DFT results

Crystal; Space group; Case; Functional; Volume per atom [Å³ per atom]; measured
Si2CN4; Aea2; -; PBE; 13.5; -
orthorhombic CoCu; Cmmm; at 10 GPa; PBEsol; 10.5; -
tetragonal Cl4CsIn; P4_2/nmc; at 4 GPa; PBEsol; 29.8; -
orthorhombic Fe2NiPt; Cmmm; -; LDA; 11.8; -
monoclinic hafnia; -; +1.5% biaxial strain in the (001) plane; PET-MAD-S 1.6+D3(BJ) (machine-learned potential); 11.7; unstrained HfO2 (P21/c): volume 11.53 Å³/atom (diffraction)
face-centered cubic aluminum; -; started as fcc; LDA; 15.6; volume 16.60 Å³/atom (diffraction)
HfZrO4; Pc; -1% biaxial strain in the (001) plane; rVV10; 11.4; -
Pb6PAs3; R-3m; +1.5% biaxial strain in the (0001) plane; PBE; 34.3; -